Calculations on PtNi3GeSi3 (space group Pm) with MACE-MPA-0 (machine-learned potential) yield a volume per atom of 13.3 Å³ per atom. With DFT (PBE), we obtain for alpha-gallium phosphate (under biaxial strain of -0.75% in the (0001) plane) (remark: doubtful: the differences between the cells may be largely numerical noise or rounding) an electron effective mass of 0.51 m0. With DFT (LDA), we obtain for hexagonal AlB3N4 (space group P-6m2) a volume per atom of 9.8 Å³ per atom. With DFT (PBEsol), we obtain for orthorhombic HfO6SiTa (space group Imm2) (using the HfTaTiO6 cell parameters) a theoretical band gap of 0.00 eV. Calculations on rhombohedral ordered ZnS0.6Se0.4 (space group R3m) (under 2 GPa pressure) with DFT (PBEsol) yield an a of 3.828 Å, a lattice parameter c of 47.06 Å, a density ρ of 4.846 g/cm³, an avg. NN distance r_NN of 2.320 Å, a shortest S–neighbor distance in the first coordination shell of 2.292 Å and a maximum first-shell S–neighbour separation r_max of 2.325 Å. Calculations on tetragonal CoFe4Pt3 (space group I4/mmm) (under biaxial strain of -1.2% in the (001) plane) with DFT (PBE) (remark: doubtful) yield an E_strain of 3.117 meV/atom. Calculations on rock salt hafnium nitride (space group Fm-3m) with DFT (PBE) yield an electronic DOS in a window of about ±0.2 eV centered on the Fermi energy of 0.313 states/eV per atom, a Fermi-surface average of v_F of 10.60 10⁵ m/s, a VRH shear modulus G of 159.2 GPa, an E_VRH of 399.6 GPa, a second-order elastic constant C11 of 593.0 GPa and a second-order elastic constant C12 of 111.1 GPa. In the lab, it shows a shear modulus of 141 GPa (isotropic average), a Young's modulus of 411 GPa (rock salt), a C11 of 679 GPa (rock salt) and a C12 of 119 GPa (rock salt). With DFT (PBEsol), we obtain for tetragonal ordered Hf0.5Zr0.5O2 (space group P-4m2) (under biaxial strain of +3% in the (001) plane) a wavenumber of the lowest-lying optical phonon at the Brillouin zone centre (negative if imaginary) of -54.56 cm⁻¹ and a mean clamped-ion dielectric constant of 5.417. With rigid-ion Morse (force field), we obtain for tetragonal germania (+1.5% strain applied along the [110] axis) an E_strain of 2.746 meV/atom and a stress along the uniaxial loading direction (positive for tension) of 6.128 GPa. With hybrid DFT (HSE06), we obtain for orthorhombic silver copper sulfide (space group Cmcm) (under biaxial strain of +3% in the (001) plane) a theoretical min. direct gap of 1.210 eV. As measured, unstrained AgCuS (room-temperature orthorhombic (beta), Cmc21) has a band gap of 0.9 eV (optical diffuse reflectance). Calculations on buetschliite (C2CaK2O6) (under biaxial strain of +3% in the (0001) plane) with DFT (r2SCAN) yield an ε_zz (z normal to the (0001) plane) of -3.401 %. Calculations on tetragonal triiron phosphide (space group I-4) with DFT (PBEsol) yield a magnetic moment per atom of 1.30 μB per atom. In the lab, Fe3P (I-4) shows a saturation moment per atom of 1.35 μB. Calculations on trigonal AlLi6Mg5 (space group P3m1) with DFT (PBE) yield an electronic DOS in a window of about ±0.4 eV centered on the Fermi energy of 0.350 states/eV per atom. Calculations on orthorhombic HfO6Pb2Sn (space group Pmm2) (-0.8% strain applied along the [100] axis) with PET-OMAD-S (machine-learned potential) yield an E_strain of 0.599 meV/atom and a stress along the uniaxial loading direction (positive for tension) of -1.711 GPa. Calculations on orthorhombic ordered Zr0.125Ti0.875Si (space group Pmmm) with MACE-MPA-0 (machine-learned potential) yield a formation enthalpy of -0.53 eV/atom. Calculations on tetragonal AgTh2 (space group I4/mcm) with DFT (PBEsol) yield a wavenumber of the lowest-lying optical phonon at the Brillouin zone centre (negative if imaginary) of 58.66 cm⁻¹.